DFT results

(010) OsBiSe surface (P21/c, no. 14), t_film = 12.8 Å by optPBE-vdW → calculated smallest valence-to-conduction band gap at the same k-point 0.360 eV
(010) LiAlSe2 surface (Pna21, no. 33), t_film = 8.3 Å by HSE → calculated smallest valence-to-conduction band gap at the same k-point 3.944 eV [experimental value: bulk LiAlSe2 (Pna21): band gap 3.6 eV (powder, optical band gap)]
(100) CaB2C2 surface (I4/mcm, no. 140), t_film = 8.0 Å by revTPSS → calculated smallest valence-to-conduction band gap at the same k-point 1.936 eV
(11-20) Y3ScC2Se2 surface (P3m1, no. 156), t_film = 9.1 Å by HISS → calculated smallest valence-to-conduction band gap at the same k-point 1.206 eV
(110) CaCuAs surface (I41md, no. 109), t_film = 5.8 Å by HSE → calculated smallest valence-to-conduction band gap at the same k-point 1.134 eV
(100) YScInN3 surface (P4/nmm, no. 129), t_film = 9.9 Å by HISS → calculated smallest valence-to-conduction band gap at the same k-point 1.899 eV
SnZnTe2 (P63mc, no. 186), atomically thin sheet, 1 ML by optB86b-vdW → calculated smallest valence-to-conduction band gap at the same k-point 1.173 eV
(11-20) YScCS surface (R3m, no. 160), t_film = 7.1 Å by r²SCAN → calculated smallest valence-to-conduction band gap at the same k-point 1.118 eV
(11-20) YTlSeTe surface (P-6m2, no. 187), t_film = 4.2 Å by HSEsol → calculated smallest valence-to-conduction band gap at the same k-point 2.879 eV
(11-20) SrOs2O6 surface (P-31m, no. 162), t_film = 10.6 Å by HISS+SOC (remark: doubtful: the cells may differ in a second way, such as a distortion that only some of them made, so their differences needn't come from the stated change) → calculated smallest valence-to-conduction band gap at the same k-point 0.860 eV
GaAl4PAs4 (Imm2) by HSE → calculated smallest valence-to-conduction band gap at the same k-point 2.186 eV
(110) Al2NP surface (Pmc21, no. 26), t_film = 9.0 Å by HLE17 → calculated smallest valence-to-conduction band gap at the same k-point 2.465 eV